Simulation summary

distrontium silicate (space group I4/mmm, #139) by r2SCAN meta-GGA → volume 12 Å³/atom
Fe4LaBaO7 (space group I-4, #82) by MACE-MPA-0 (machine-learned potential) → volume 15 Å³/atom
MoBaS3 (space group Pm-3m, #221) by PET-MAD-S 1.6 (machine-learned potential) → volume 22 Å³/atom
Pt3SSe3Te2 (space group Cm, #8), -1% biaxial strain parallel to (001) by PET-OMat-S (machine-learned potential) (remark: doubtful: it relaxed to a cell whose proportions differ from the given one's by over 8%) → volume 23 Å³/atom
CaScSb2 (space group I4/mmm) by DFT (PBEsol) → volume 27 Å³/atom
AlGaTl3Sb5 (space group Imm2, #44), +0.8% biaxial strain parallel to (010) by DFT (PBEsol) → volume 34 Å³/atom
ordered Ge1.5Si0.5C3 (space group R3m, #160) by BEEF-vdW → volume 11 Å³/atom
CuCoRuTa (space group Pmmm, #47) by MACE-MPA-0 (machine-learned potential) → volume 13 Å³/atom
PdZr3Hf3Sb2 (space group P-62m, #189), +3% biaxial strain parallel to (0001) by PET-OMAD-S (machine-learned potential) → volume 22 Å³/atom
CrHf8 (space group I4/mmm, #139) by r2SCAN+rVV10 → volume 21 Å³/atom
manganese aluminium boride MAB phase, +1% strain applied along the [001] axis by HISS (remark: doubtful: the run may have ended in a false, metastable or unconverged electronic or spin state) → volume 9 Å³/atom; vs observed: unstrained Mn2AlB2 (Cmmm): volume 9.35 Å³/atom (diffraction)
RuNiLaSi2 (space group P4/nmm, #129) by DFT (PBEsol) → volume 16 Å³/atom
NbTaY2O8 (space group P2, #3) by SevenNet-0 (machine-learned potential) → volume 13 Å³/atom
Cu2Y2Te (space group P-6m2, #187) by PET-OMat-S (machine-learned potential) → volume 23 Å³/atom
Sc2AsTe (space group P63/mmc, #194) by r2SCAN meta-GGA → volume 23 Å³/atom
Al3FePt2Hf3 (space group P-62m, #189) by r2SCAN meta-GGA → volume 17 Å³/atom